{"compound": "tetragonal Eu2ZnGe2OS6", "space_group": "P-42_1m", "method": "r²SCAN", "volume [A^3/atom]": 22.5}
{"compound": "β-FeB", "space_group": "Pnma", "method": "PBEsol", "stiffness matrix element C33 [GPa]": 556, "stiffness matrix element C44 [GPa]": 218, "stiffness matrix element C66 [GPa]": 216}
{"compound": "gadolinium orthoferrite (GdFeO3)", "method": "PBE", "remark": "the highest polar mode's", "frequency of the q = 0 transverse optical mode [1/cm]": 496}
{"compound": "rock-salt SrSe", "space_group": "Fm-3m", "experiment": "volume 30.23 Å³/atom (diffraction)", "method": "PBEsol, at 300 K with vibrations, on the crystal relaxed again in that", "volume [A^3/atom]": 30.2}
{"compound": "hexagonal Na3Sb", "space_group": "P63/mmc", "experiment": "a = 5.36, c = 9.5 Å (α, hexagonal)", "method": "HSE06+D3", "lattice parameter a [Å]": 5.178, "cell length c [Å]": 9.152}
{"compound": "sylvanite AgAuTe4", "experiment": "band gap 0 eV (metallic, no gap)", "method": "revPBE+D3", "calculated VBM–CBM gap [eV]": 0.00}
{"compound": "brown phase BaNd2CuO5", "experiment": "static permittivity 22.1 (ceramic, microwave frequency)", "method": "r2SCAN+D4, with HSE06's ε∞", "static dielectric constant": 20.1}
{"compound": "brucite Mg(OH)2", "space_group": "P-3m1", "experiment": "formation enthalpy -925 kJ/mol (trigonal)", "method": "SCAN", "formation energy per atom [eV per atom]": -1.90}
{"compound": "Bi12TiO20", "space_group": "I23", "experiment": "volume 16.09 Å³/atom (293 K, diffraction)", "method": "revPBE+D3", "volume [A^3/atom]": 15.9}
{"compound": "tetragonal K2ZnSn2Se6", "space_group": "P4/ncc", "system": "r2SCAN+rVV10 optimized structure", "experiment": "K2ZnSn2Se6 (tetragonal): band gap 1.71 eV", "method": "HLE17", "calculated VBM–CBM gap [eV]": 1.81}
{"compound": "cubic CsPbCl3", "space_group": "Pm-3m", "experiment": "a = 5.605 Å (cubic)", "method": "HSE06", "lattice parameter a [Å]": 5.706}
{"compound": "cubic perovskite LiBaF3", "experiment": "band gap 9.8 eV", "method": "LDA", "calculated VBM–CBM gap [eV]": 6.67}
{"compound": "δ-Y2S3", "method": "HSE06", "lattice parameter a [Å]": 10.180, "unit-cell parameter b [Å]": 4.030, "cell length c [Å]": 17.588, "angle β between lattice vectors a and c [deg]": 98.62}
{"compound": "wolframite InTaO4", "method": "optB88-vdW", "stiffness matrix element C33 [GPa]": 288, "stiffness matrix element C44 [GPa]": 74.9, "stiffness matrix element C66 [GPa]": 69.1}
{"compound": "cubic Sr(NO3)2", "space_group": "Pa-3", "experiment": "formation enthalpy -1.126 eV/atom (298 K)", "method": "rVV10", "formation energy per atom [eV per atom]": -1.20}
{"compound": "C54 TiSi2", "space_group": "Fddd", "experiment": "a = 4.8, b = 8.268, c = 8.552 Å (diffraction, on the paper's own axes)", "method": "r2SCAN0", "lattice parameter a [Å]": 4.756, "unit-cell parameter b [Å]": 8.190, "cell length c [Å]": 8.445}
{"compound": "Ca4Al6WO16", "space_group": "I-43m", "method": "r2SCAN+D4", "formation energy per atom [eV per atom]": -3.20}
{"compound": "monoclinic Li2In2GeSe6", "space_group": "Cc", "experiment": "volume 25.68 Å³/atom (296 K, diffraction)", "method": "r2SCAN+D4", "volume [A^3/atom]": 26.0}
{"compound": "CaMgSi", "space_group": "Pnma", "method": "SCAN", "vL [km/s]": 7.11, "transverse sound speed cT [km/s]": 4.46, "T_Debye [K]": 516}
{"compound": "SmRh2", "space_group": "Fd-3m", "experiment": "volume 17.86 Å³/atom (diffraction)", "method": "BEEF-vdW", "volume [A^3/atom]": 18.7}
{"compound": "orthorhombic Ba2YInTe5", "space_group": "Cmc2_1", "experiment": "volume 35.49 Å³/atom (153 K, diffraction)", "method": "rVV10", "volume [A^3/atom]": 37.4}
{"compound": "marcasite-type OsAs2", "method": "r2SCAN+rVV10", "energy of cohesion [eV per atom]": 5.20}
{"compound": "AlSb", "experiment": "band gap 1.65 eV (zincblende)", "method": "vdW-DF2", "calculated VBM–CBM gap [eV]": 0.68}
{"compound": "monoclinic CrS", "space_group": "C2/c", "experiment": "formation enthalpy -155.65 kJ/mol (monoclinic, 298 K)", "method": "r2SCANh", "formation energy per atom [eV per atom]": -1.02}
{"compound": "monoclinic K3CdB5O10", "space_group": "P2_1/c", "experiment": "volume 13.75 Å³/atom (296 K, diffraction)", "method": "rVV10", "volume [A^3/atom]": 13.6}
{"compound": "niter (KNO3)", "experiment": "refractive index 1.335 (at 589 nm, lower of two listed indices), size of the birefringence 0.172 (niter, single crystal, at 589 nm)", "method": "r2SCANh", "remark": "of the electrons alone, at long wavelengths", "RI": 1.43, "refractive index anisotropy (Δn)": 0.156}
{"compound": "zinc-blende BeS", "space_group": "F-43m", "experiment": "formation enthalpy -233 kJ/mol (298 K, thermochemical tables)", "method": "SCAN", "formation energy per atom [eV per atom]": -1.26}
{"compound": "antifluorite Na2O", "experiment": "a = 5.56 Å (cF12)", "method": "rev-vdW-DF2", "lattice parameter a [Å]": 5.546}
{"compound": "L10 FePt", "system": "geometry optimized with r2SCAN", "experiment": "formation enthalpy -45.9 kJ/mol (give or take 0.02)", "method": "RPA", "formation energy per atom [eV per atom]": -0.36}
{"compound": "demicheleite-(I) (BiSI)", "space_group": "Pnma", "method": "r²SCAN", "energy of cohesion [eV per atom]": 2.65}
{"compound": "D022 TaPd3", "space_group": "I4/mmm", "experiment": "volume 15.01 Å³/atom (diffraction)", "method": "r2SCAN-L", "volume [A^3/atom]": 15.5}
{"compound": "hexagonal NaAl11O17", "space_group": "P6_3/mmc", "experiment": "band gap 6.0 eV (β-alumina)", "method": "AM05", "calculated direct gap Eg^dir [eV]": 4.69}